formula & symmetry & system & method & remark & result & expt. \\
\hline
MgHgSeTe(11-20) surface & R3m, No. 160 & 4.4 Å thick layer & DFT-PBEsol & - & electron affinity χ 3.74 eV & - \\
In2SbBi & P4mm, No. 99 & neutral Bi(In), supercell size: 32 atoms & PBE+D3(BJ) & - & DOS near EF (about ±0.4 eV) 0.318 states/eV per atom & - \\
HfZr4C2N3 & Cm & B substituting for C (next to 2 Hf and 4 Zr), 1 in 6 & DFT-PBE & - & substitutional energy 0.90 eV & - \\
1T-HfS2 & P-3m1 & sheet, 3 layers & DFT (LDA) & - & direction-averaged hole mass mh (harmonic mean) 0.243 mₑ & - \\
LiRuZn2 & Fm-3m & neutral Ru-on-Li antisite, 32-atom cell & r²SCAN+SOC & - & DOS near EF (about ±0.4 eV) 0.558 states/eV per atom & - \\
Au2Bi & Fd-3m, No. 227 & - & DFT-PBEsol & - & unit-cell parameter a 7.940 angstrom & a = 7.958 Å \\
Si2N2O & Cmc21 & (110) surface, 18.7 Å film & PBE+D3(BJ) & - & electron affinity χ 2.68 eV & - \\
MoVS2Se2 & P3m1, No. 156 & - & PBE+D3(BJ) & - & DOS near EF (about ±0.4 eV) 0.289 states/eV per atom; spin polarisation in the vicinity of the Fermi level -22.94 %; max. atomic spin moment ms 0.749 μB & - \\
Mg3Zn2O5 & R-3m, No. 166 & neutral V(Mg) (site 2 of 2), supercell size: 40 atoms & DFT-PBEsol & - & net magnetic moment of the simulation cell (spin only) 2 μB; max. atomic spin moment ms 0.198 μB & - \\
Ta2NbC3 & Immm & (010) surface, 6.7 Å film & PET-OMAD-S (machine-learned potential) & - & γ_surf 1.61 J m-2 & - \\
Ge5SiN8 & I-4, No. 82 & neutral O(i), supercell size: 28 atoms & HSE06@PBE & - & computed largest energy gap near the Fermi level 3.482 eV; computed energy of the lowest unoccupied state relative to the highest occupied state 3.482 eV & - \\
AgInS2 & Pna21 & (010) surface, 8.2 Å film & DFT (LDA) & - & electron affinity χ 4.85 eV & - \\
rhombohedral AlLaO3 & R-3c, No. 167 & neutral V(Al), supercell size: 40 atoms & DFT-PBEsol & - & average outward displacement of the defect's nearest neighbors 0.089 angstrom; max. displacement of host atoms 0.130 angstrom & - \\
Ga4Se3S & Cm, No. 8 & - & r²SCAN+D3(BJ) & - & mean atomic volume 23.7 Å^3/atom & - \\
Ga3AlAs4(010) surface & Cm, No. 8 & 6.1 Å thick layer & DFT-PBEsol & doubtful: it includes the strain energy of another functional's geometry & γ_surf 0.67 J m-2 & - \\
SnSi3O8 & Immm & In substituting for Sn, 1 in 4 & DFT-PBEsol & - & substitutional energy 2.41 eV & - \\
MoSiO4 & Cmmm, No. 65 & - & DFT-PBE & doubtful: it includes the strain energy of another functional's geometry & formation energy -2.12 eV/atom & - \\
W3Mo4 & R3m, No. 160 & - & TPSS & doubtful & DOS near EF (about ±0.4 eV) 0.558 states/eV per atom & - \\
BaAg2TiS4 & I222, No. 23 & - & hybrid DFT (HSE06) & - & computed energy band gap 1.26 eV & - \\
lithium metaniobate(001) surface & C2/c, No. 15 & 4.9 Å thick layer & HSEsol & - & electron affinity χ 2.88 eV & LiNbO3 (R3c): electron affinity = 1.5 eV \\
gallium monotelluride & - & neutral Te(Ga) (site 2 of 3) in a sheet, supercell size: 36 atoms & DFT-PBE & doubtful & electron affinity χ 4.28 eV & - \\
LaYSb2 & R-3m & (11-20) surface, 9.0 Å film & DFT-PBEsol & - & work function 3.53 eV & - \\
SrCaPCl(110) surface & P4/mmm, No. 123 & 15.2 Å thick layer & PBEsol+D3(BJ) & - & IP 3.35 eV & - \\
PtNiAl3 & - & (11-20) film, about 8 Å thick, with Co for the outermost Al & DFT (r2SCAN) & - & computed energy band gap 0.00 eV & - \\
GaAlSb2(11-20) surface & R3m, No. 160 & 10.9 Å thick layer & DFT-PBE & - & IP 4.51 eV & - \\
MgCd2ZnS2O2 & Amm2 & N substituting for S (next to 2 Zn), 1 in 8 & DFT (r2SCAN) & - & computed largest energy gap near the Fermi level 0.965 eV; computed energy of the lowest unoccupied state relative to the highest occupied state 0.114 eV & - \\
Pb5S2Se2Te & R-3m, No. 166 & - & DFT-PBEsol & - & computed smallest valence-to-conduction band gap at the same k-point 0.297 eV & - \\
Ba3ZrRu2O9 & P63/mmc, No. 194 & Sc(Ba) (site 1 of 2), 1 of 6 replaced & DFT-PBE & - & unit-cell parameter a 5.803 angstrom; unit cell dimension c 14.40 angstrom; volume change per atom -1.442 % & - \\
In2PSb(11-20) surface & P3m1, No. 156 & 8.9 Å thick layer & PET-OMat-S+D3(BJ) (machine-learned potential) & - & γ_surf 0.49 J m-2 & - \\
InAlN2(11-20) surface & P3m1, No. 156 & 9.9 Å thick layer & DFT-PBE & - & IP 5.27 eV & - \\
Sc3InN4(11-20) surface & R-3m, No. 166 & 8.0 Å thick layer & WC & - & IP 3.43 eV & - \\
metallic silver & Fm-3m, No. 225 & Zn(Ag), 1 of 27 replaced & DFT-PBE & - & DOS near EF (about ±0.4 eV) 0.257 states/eV per atom & - \\